Simulation summary

compound; symmetry; functional; mean atomic volume [Å³/atom]; experiment
rocksalt CaS; -; DFT (r2SCAN); 23.2; volume 23.03 Å³/atom (diffraction)
Zr2RuB; P6_3/mmc; PET-MAD-S 1.6 (machine-learned potential); 16.6; -